PET-OMat-S (machine-learned potential) predicts that Co2Fe2NiPd (Cm) has a bulk modulus of 176 GPa.
MACE-MPA-0 (machine-learned potential) gives AlBi2IrO6 (P4/mmm) a mean atomic volume of 11.8 Å³/atom.
SevenNet-l3i5 (machine-learned potential) gives FeNi2Pt (Pmm2) (under uniaxial strain of +0.75% in the [100] direction) a mean atomic volume of 12.5 Å³/atom.
r2SCAN gives AgAl5MoW (P4/mmm) (+3.6% biaxial strain in (100), no Poisson relaxation) a calculated band gap E_g of 0.00 eV.
PBE gives marcasite FeS2 (-1% equibiaxial strain in (001)) a mean atomic volume of 13.4 Å³/atom. In the lab, unstrained FeS2 (Pnnm) shows a volume of 13.61 Å³/atom (diffraction).
PBEsol predicts that Ba4FeNiO8 (Pc) has a net spin moment of 0.43 μB per atom.
r2SCAN gives InSb (P4/mmm) a density of electronic states g(E) within roughly 0.2 eV on either side of the Fermi level of 0.474 states/eV per atom and a mean magnitude of the group velocity on the Fermi surface of 10.49 10⁵ m/s.
r2SCAN predicts that MoReS4 (P-6m2) (at a pressure of 6 GPa) has a calculated band gap E_g of 0.00 eV.
PBEsol gives Bi4Ca2MnSc (P-4m2) a net spin moment of 0.48 μB per atom.
LDA predicts that CoAuCuIn (F-43m) has an E_f of 0.05 eV/atom.
PET-MAD-S 1.6 (machine-learned potential) predicts that Al5Nb (P6322) (under uniaxial strain of -0.8% in the [0001] direction) has a mean atomic volume of 15.9 Å³/atom.
PBE gives PbZnSeTe (P3m1) a mean atomic volume of 34.6 Å³/atom.
LAK gives CaMgNH (Imma) (remark: doubtful: it includes the strain energy of another functional's geometry) a ΔE relative to the I-4m2 configuration of -129.9 meV/atom.
PBE predicts that ordered In0.8Ga0.2P0.2As0.8 (I4mm) (under uniaxial strain of -1.5% in the [100] direction) has a mean atomic volume of 22.4 Å³/atom.
r2SCAN predicts that CuO4Zn3 (C2/m) has a calculated band gap E_g of 0.75 eV.
PET-OMAD-S+D3(BJ) (machine-learned potential) predicts that a sheet of ZrS2 (+0.75% uniaxial strain along a shortest lattice vector) (remark: without LO-TO splitting) has a top zone-centre optical mode of 341 cm⁻¹.
PBE gives face-centered cubic Au a mean atomic volume of 17.9 Å³/atom. When Au (Fm-3m) is measured, the volume is 16.96 Å³/atom (diffraction).
PET-MAD-S 1.6 (machine-learned potential) predicts that C5Ta8 (R-3m) has a bulk modulus of 241 GPa.
PBE predicts that SrGaAlTe4 (I222) (on the lattice of BaGaAlTe4) (remark: doubtful) has a calculated band gap E_g of 0.84 eV.
r2SCAN+D3(BJ) gives Zn2GeSiN4 (Pc) a conduction-band effective mass of 0.27 m0.
PBE+U gives Mn9O17Sr4 (C2) a calculated band gap on the k-point mesh, which may exceed the true gap (0 if below 0.1 eV) of 0.00 eV.
PBEsol gives BiNa2NbO6 (R3) (cell parameters taken from Na2TaNbO6) a conduction-band effective mass of 0.51 m0.
PBEsol gives ordered Ge0.75Sn0.25 (P-3m1) (+0.8% equibiaxial strain in (0001)) an elastic strain energy of 1.267 meV/atom and a direction-averaged in-plane stress σ_ip (positive for tension) of 1.067 GPa.
PET-OMat-S (machine-learned potential) gives Mn2ReSi (Fm-3m) an E_f of -0.17 eV/atom.